LiNb2O5 in Cmcm, neutral O vacancy by r²SCAN → vacancy-induced change in total magnetic moment 1.5 μ_B
Pr-Ni-In compound PrNiIn₄ in Cmcm, No. 63 by r2SCAN+rVV10 → bulk modulus K 78 GPa
lanthanum gallium zirconium oxide (La₃Ga₅ZrO₁₄) in P321, No. 150, (11-21) surface plane by r²SCAN → surface energy 1.07 J/m²
zirconium nitride (Zr₈N₇) in C2/m, No. 12 by r2SCAN+rVV10 → atomic volume 12.8 A^3/atom
orthorhombic SrSnO3 in Pnma by r2SCAN, without spin-orbit coupling, over all directions → m_e* 0.37 m_e
LiNbO3-type ZnSnO₃, (10-10) surface plane by band alignment in G0W0 (on r2SCAN's bands) → G0W0 ionization potential 8.35 eV, G0W0 electron affinity 4.70 eV
Co-Pt compound Co₇Pt in Fm-3m, No. 225, (211) surface plane by GGA-PBEsol → surface energy 2.70 J/m²
ZrTaC2 in R-3m, (10-14) surface by the study of adsorption in BEEF-vdW (on RPBE's structures) → BEEF-vdW ensemble uncertainty in the H adsorption energy 0.11 eV
praseodymium samarium silicide (PrSmSi) in I4/mmm, No. 139 by r2SCAN+rVV10 → ΔE_f -0.55 eV/atom
CaCN₂ in R-3m, No. 166 by r²SCAN → bulk modulus K 75 GPa
ThCr2Si2-type SrPd₂Sb₂, (102) surface plane by r2SCAN+rVV10 → surface energy 0.82 J/m²
calcium cobalt silicide (Ca₂Co₁₂Si₇) in P-6, No. 174 by r²SCAN → highest magnetic moment on any atom 1.22 μ_B, magnetization 0.00 T, magnitude of the spin polarization at the Fermi level 0.00 %, E(lowest non-FM order) − E(FM) -22 meV per magnetic atom
Pt2Cu5Ge in Pbam by r²SCAN → density 12.58 g/cm^3, E_hull (compound itself excluded from the hull) 15 meV/atom, cohesive energy 4.52 eV/atom, N(E_F) 0.36 per eV per atom
magnesium mercury zinc sulfide (Mg₇HgZn₁₆S₂₄) in Pm, No. 6, (12-1) surface plane by r²SCAN → surface energy 0.53 J/m²
Ta5Co in C2/m by r²SCAN → rigidity modulus 77 GPa, modulus of elasticity in tension 205 GPa
Cd₂Sn₂Sb₃P in C2, No. 5 by HSE → theoretical band gap 0.34 eV
Zn₃SeS₂ in Cc, No. 9 by r2SCAN+rVV10 → net spin moment 0.00 μB per atom
Sr₈Cr₇TeO₃₂ in P1, No. 1 by r²SCAN → density 4.06 g/cm^3, E_hull (compound itself excluded from the hull) 17 meV/atom, cohesive energy 5.21 eV/atom
lutetium indium oxide (LuInO₃) in Ibca, No. 73 by a fit to the RPA's screening (on r2SCAN's bands) → reciprocal screening length 1.40 Å⁻¹
cobalt niobium selenide (Co₂NbSe₂) in Pnma, No. 62 by r2SCAN+rVV10 → density 7.11 g/cm^3, E_hull (compound itself excluded from the hull) 186 meV/atom, cohesive energy 4.88 eV/atom, N(E_F) 0.33 per eV per atom
Cu₂HgSiSeS₃ in Cm, No. 8 by r²SCAN → density 5.51 g/cm^3, E_hull (compound itself excluded from the hull) 30 meV/atom, cohesive energy 3.49 eV/atom
cadmium zirconium nitride (CdZr₆N₄) in Cmcm, No. 63 by GGA-PBEsol → bulk modulus K 190 GPa
magnesium tantalum nitride (MgTa₂N₄) in Cmcm, No. 63 by r2SCAN+rVV10 → ΔE_f -1.26 eV/atom
praseodymium iron silicide (PrFeSi₂) in Cmcm, No. 63 by r²SCAN → atomic volume 18.1 A^3/atom [measured: volume 17.55 Å³/atom (diffraction)]
tantalum tungsten silicide (TaWSi₄) in P4/mmm, No. 123, (101) surface plane by r²SCAN → surface energy 2.25 J/m²
LiBa16Ag7Sc8O32 in I4/mmm by HSE → theoretical band gap 3.22 eV
MgB2C2 in Ibam, no spin by HSE → atomic volume 9.1 A^3/atom
Ba3MgTl in Pmc21, (012) surface by r2SCAN+rVV10 → surface energy 0.49 J/m²
lutetium scandium rhodium boride (LuScRh₈B₈) in P-4m2, No. 115, (001) surface plane by r²SCAN (remark: on (001), nearest to Lu and Rh) → r2SCAN dissociative adsorption energy of CH₄ (adjacent fragments) 0.26 eV
Ba24TiMo7O48 in P1 by HSE → theoretical band gap 2.67 eV
titanium chromium carbide (TiCrC₂) in R-3m, No. 166 by GGA-PBEsol → atomic volume 8.9 A^3/atom
hafnium tantalum carbide (Hf₅TaC₄) in C2/m, No. 12, tellurium dissolved at low concentration by r²SCAN → enthalpy of solution of Te substituting for C 3.04 eV, solution energy of Te on the C site at saturation 4.61 eV, volume change per Te atom substituting for C 24.4 Å³